formula & symmetry & system & measured & functional & result \\
\hline
HfZr2Se6 & - & 2D slab & - & DFT-LDA & IP 5.62 eV \\
rock-salt TiN & Fm-3m & - & volume = 9.51 Å³/atom (diffraction) & DFT (PBE) & V/N 9.6 Å^3/atom \\
Ge2SiN4 & Pm & - & - & DFT (PBEsol) & shortest center-to-vertex distance in the N coordination polyhedron 1.737 angstrom; longest N–X distance (X = first-shell neighbor) 1.874 angstrom \\
Be5Sc & P6/mmm & (0001)-plane biaxial strain: -0.5% & - & DFT-LDA & mean density of states in a window of roughly ±0.2 eV centred on E_F 0.284 states/eV per atom; energy difference ΔE with respect to the unstrained lattice 0.445 meV per atom; direction-averaged in-plane stress σ_ip (positive for tension) -1.355 GPa \\
vanadium(III) nitride & Fm-3m & - & - & DFT-LDA & electronic DOS g(E_F) 0.827 states/eV per atom; average v_F 4.715 10⁵ m/s \\
In4PAsSb2 & Cm & (001)-plane biaxial strain: +1% & - & MACE-MPA-0 (machine-learned potential) & V/N 32.3 Å^3/atom \\
hexagonal close-packed elemental tantalum & - & - & Ta (Im-3m): band gap = 0 eV (a metal, no gap) & DFT (PBEsol) & theoretical bandgap 0.00 eV \\
ordered Ta0.2Nb0.8P & P-6m2 & - & - & PET-OMat-S (machine-learned potential) & second-order elastic constant C44 179.3 GPa; ν_VRH 0.237; polycrystalline P-wave velocity 6.902 km s⁻¹; transverse acoustic velocity v_T in polycrystalline form 4.050 km s⁻¹; θ_D^el 528.9 K \\